DFT results

formula, symmetry, case, expt., functional, remark, ionization potential [eV]
Mn2ZrWO8, Cmmm, "(010) surface, 7.0 Å film", -, r2SCAN, not the ground state, 6.72
AgTlI2, I4/mcm, "(100) surface, 12.3 Å film", -, HLE17, -, 7.44
In₂SeS, -, "neutral Se-site vacancy (V_Se) in a sheet, 32-atom supercell", -, r2SCAN, doubtful, 5.87
Pb5SSe2Te2, Immm, "(010) surface, 9.3 Å film", -, r2SCAN, -, 4.57
rhombohedral SnGe₃(112̄0) slab, "R3m, no. 160", 4.2 Å film with H-terminated surfaces, -, r2SCAN, -, 5.04
MnZnF4, P21/c, "(010) surface, 7.2 Å film", -, LDA+U, not the ground state, 7.42
CoAsTe, P213, "(001) surface, 14.8 Å film", -, LDA, -, 4.90
trigonal germanium monosulfide, "P3m1, no. 156", "2D slab, 3 layers thick", "GeS (orthorhombic (GeS-type, Pnma)): ionisation energy = 5.7 eV (photoemission)", r²SCAN+rVV10, doubtful, 6.38
orthorhombic MgZnS₂(010) slab, "Pmc2₁, no. 26", 13.5-Å-thick slab, -, PBEsol, -, 6.15
scheelite strontium tungstate(101) slab, "I4₁/a, no. 88", 14.8-Å-thick slab, -, r2SCAN, -, 6.04
tetragonal Cs₂PtH₄(100) slab, "P4₂/mnm, no. 136", 15.2-Å-thick slab, -, LDA, -, 4.47
orthorhombic LuAP(001) slab, -, 5.1-Å-thick slab, -, r2SCAN, -, 6.01
hexagonal LiSrP(112̄0) slab, "P6̄m2, no. 187", 8.5-Å-thick slab, -, TASK, -, 2.50
Ge₆SnSe₈, -, "neutral Se-site vacancy (V_Se) (next to 2 Ge and 1 Sn) in a sheet, 30-atom supercell", -, GAM, -, 5.04
tetragonal lithium gallate(110) slab, "I4̄2d, no. 122", 4.7-Å-thick slab, -, r²SCAN+D3(BJ)-ATM, -, 6.13
orthorhombic Rb₅Au₃O₂(100) slab, "Pbam, no. 55", 11.0-Å-thick slab, -, AM05, -, 2.33
triclinic YPSe₄, "P1̄, no. 2", "2D slab, thickness 1 layer", -, HISS, -, 7.00
tetragonal In₂SbBi(110) slab, "I4̄2d, no. 122", 7.0-Å-thick slab, -, LDA, -, 4.42
GdO2, C2/m, "(010) surface, 5.8 Å film", -, r2SCAN, -, 3.91
Cs2PbCl2At2, I4/mmm, "(100) surface, 11.3 Å film", -, r2SCAN, -, 5.41
hexagonal GaAl₂As₃(101̄0) slab, "P6₃mc, no. 186", 6.9-Å-thick slab, -, LDA, -, 5.45
K3NiO2, P42/mnm, "(100) surface, 9.0 Å film", -, r2SCAN, -, 1.82
MgPSe3, R-3, "sheet, 2 layers", -, rVV10, -, 6.05
hexagonal FrPbCO₃F(112̄0) slab, "P6̄m2, no. 187", 5.4-Å-thick slab, -, PBEsol, -, 5.31